* spinel CdGa2O4 [Fd-3m]: HSE06@PBE calculated Eg^dir 3.072 eV; vs observed: band gap = 3.5 eV (powder, diffuse reflectance)
* YGe2TaO6 [Fm-3m, No. 225]: mBJ calculated Eg^dir 2.218 eV
* orthorhombic barium titanate: DFT-PBEsol calculated Eg^dir 2.404 eV; vs observed: BaTiO3 (tetragonal, P4mm): smallest direct gap = 3.05 eV (single crystal, 298 K, from k^2 extrapolation, optical absorption edge)
* GaAlSb2 [P-4m2]: DFT (LDA) calculated Eg^dir 0.608 eV